Calculated properties

| formula | symmetry | case | method | remark | result | experiment |
|---|---|---|---|---|---|---|
| TiTaSiGe | Pmmm | +0.75% biaxial strain in the (001) plane | PBEsol | - | lattice parameter a 3.600 Å; b lattice parameter 4.625 Å; lattice constant c 7.466 Å; density 8.804 g/cm³; average nearest-neighbour interatomic distance 2.578 Å; shortest Ta nearest-neighbour distance 2.621 Å | - |
| Cu2GaAlS4 | I-4 | - | PBE+D3(BJ) | - | direction-averaged hole mass mh (harmonic mean) 0.520 m_0 | - |
| MoVP2F2 | P-6m2 | - | r²SCAN+rVV10 | - | D(E) averaged from about 0.2 eV below to about 0.2 eV above EF 0.711 states/eV per atom; DOS spin polarization near EF 46.62 %; highest spin moment of any atom 0.474 μ_B | - |
| In2Al2PSbAs2 | C2 | - | HSEsol | - | computed direct band gap 1.193 eV | - |
| TaS2 (tantalum disulphide) | - | nanosheet | PBE | - | electron work function 5.0 eV | - |
| wurtzite cadmium(II) telluride | - | uniaxial [1-100] strain of +1%, laterally clamped | PBE0@PBE | - | computed direct band gap 2.197 eV | CdTe (P63mc): band gap 1.47 eV (film, UV-Vis absorption) |
| BaCdBiF | P4/nmm | - | LDA | doubtful: the gap is so narrow that the bands may be crossed or inverted | computed direct band gap 0.079 eV | - |
| HgZn2S3 | P3m1 | under biaxial strain of +0.5% in the (0001) plane | r²SCAN | - | direction-averaged hole mass mh (harmonic mean) 0.449 m_0; elastic strain energy 0.360 meV atom⁻¹; direction-averaged in-plane stress σip (positive for tension) 0.614 GPa | - |
| Sr2ZrVO6 | P4/mmm | under biaxial strain of +4.5% in the (001) plane | HSE06 | - | magnetization M 0.1 Bohr magnetons per atom | - |
| Sn4SSe2Te | Pmm2 | +2% biaxial strain in (001), no Poisson relaxation | optB88-vdW | - | computed energy gap 0.0 eV | - |
| GeTe (germanium(II) telluride) | P6_3/mmc | - | MACE-MPA-0 (machine-learned potential) | doubtful: it includes the strain energy of another functional's geometry | ΔEf -0.1 eV/atom | GeTe (R3m): formation enthalpy -0.173 eV/atom (298 K) |
| LiGa2 | Fm-3m | in the AuGa2 lattice | RPBE | without LO-TO splitting | highest-frequency Γ mode without LO–TO splitting 332 cm-1 | - |